Simulation summary

MACE-MPA-0 (machine-learned potential) gives trigonal AuCu2InSn4 in P-3m1, #164 a formation energy of -0.04 eV per atom.
LDA gives PuSi in Pnma a net magnetic moment of 2.76 μB per atom. In the lab, it shows a saturation moment per atom of 0.165 μB (saturation magnetisation).
mBEEF predicts that tetragonal RhNi3Al4 in P4/mmm, #123 has a density of states within about 0.2 eV of the Fermi level of 0.482 states/eV per atom.
r2SCAN predicts that tetragonal SrCu2GeS4 in I-42m, #121 has a formation energy of -0.91 eV per atom.
MACE-MPA-0 (machine-learned potential) predicts that tetragonal Ni4Cu3Zn in I4/mmm, #139 has a volume of 11.6 Å³ per atom.
TPSS predicts that tetragonal Ag2NiAu in P4/mmm, #123 has a volume of 15.4 Å³ per atom.
r²SCAN+rVV10 predicts that orthorhombic Ni5In2 in Cccm, #66 (+3% equibiaxial strain in (001), other strain components zero) has a calculated band gap of 0.00 eV.
CAM-B3LYP gives monoclinic Te2O2SeS in Pm, #6 (+2% equibiaxial strain in (001), other strain components zero) a calculated smallest direct gap of 4.947 eV and a median energy of the optical transitions of 7.841 eV.
PBEsol predicts that rhombohedral RbRuF6 in R-3m, #166 has a calculated band gap of 1.14 eV.
r2SCAN gives trigonal Ca3Mg6Sb2PAs3 in P31m, #157 a mean electron effective mass of 0.37 electron masses.
PET-OMat-S (machine-learned potential) gives trigonal TaMo2CN2 in P3m1, #156 an elastic constant C44 of 166.1 GPa, a Poisson's ratio (Hill average) of 0.265, a longitudinal speed of sound in a polycrystal of 7.370 km/s, a transverse speed of sound in a polycrystal of 4.169 km/s and an elastic Debye temperature of 629.4 K.
r²SCAN+D3(BJ) predicts that hexagonal PtTe2 in P63mc, #186 has a calculated band gap of 0.00 eV. Experimentally, PtTe2 (layered 1T, P-3m1) has a band gap of 0.5 eV (monolayer, scanning tunneling spectroscopy).